| Compound | Space group | Method | Average volume per atom [Å³/atom] | experimental value |
|---|---|---|---|---|
| Sc8P3S4 | C2/m | r2SCAN | 18.9 | - |
| C10H18O4S2 | P21/c | r2SCAN+rVV10 | 9.2 | - |
| ThSn2 | Cmcm | r2SCAN | 28.6 | volume 27.79 Å³/atom (diffraction) |
| Al3Mo2Sc4C3 | C2/c | r2SCAN | 15.5 | - |
| Mn20Si12C | P2/m | r2SCAN | 12.2 | - |
| Hf3ZnIn2 | P4/mmm | r2SCAN | 20.1 | - |
| mullite-type Al2Ga2Bi2O9 | - | r2SCAN | 12.6 | - |
| AuCuO2 | P63/mmc | r2SCAN | 11.7 | - |
| Hf3GeN2 | P63/mmc | r2SCAN | 13.9 | - |
| Ca3B2N4 | Cmce | r2SCAN | 14.4 | - |
| Cs3Rb3MgCl8 | R-3m | r2SCAN+rVV10 | 38.0 | - |
| Sn5Fe4ZnCu10S20 | I-42m | r2SCAN | 19.7 | - |
| MnCu2SbS4 | I-42m | r2SCAN | 20.8 | - |
| Sc4SnCSb | Cmcm | r2SCAN | 21.0 | - |
| CsMnSe2 | C2/c | r2SCAN+rVV10 | 32.1 | - |
| AuAg2 | C2/m | r2SCAN | 17.4 | - |
| Zn5Pd6Si | Immm | r2SCAN | 13.9 | - |
| CoMg8 | I4/mmm | r2SCAN | 20.5 | - |
| Cu2Ti | P6/mmm | r2SCAN | 13.0 | - |
| Sn2Au6Ca | P4/mmm | r2SCAN | 21.6 | - |
| Zn8Ni4Sc | I4/mmm | r2SCAN | 13.3 | - |
| SrWF6 | R-3 | r2SCAN+U | 17.5 | - |
| Ni4Ca2GeSb3 | P-4m2 | r2SCAN | 18.7 | - |
| NiMnLaSi2 | I-4m2 | r2SCAN | 17.3 | - |
| GaZnCuNi | F-43m | r2SCAN | 12.2 | - |
| UAcK2Se4 | P2/m | r2SCAN+rVV10 | 32.2 | - |
| KSbS2O8 | P21/c | r2SCAN | 14.3 | - |
| Fe7Y2 | R-3m | r2SCAN | 15.5 | - |
| Pd3Ti5 | P4/mmm | r2SCAN | 15.9 | - |
| PaBa2As3 | C2/m | r2SCAN+rVV10 | 31.7 | - |
| Cs3Na3PbBr8 | R-3m | r2SCAN+rVV10 | 36.5 | - |
| SnIn2Pt2RhY3 | Amm2 | r2SCAN | 21.4 | - |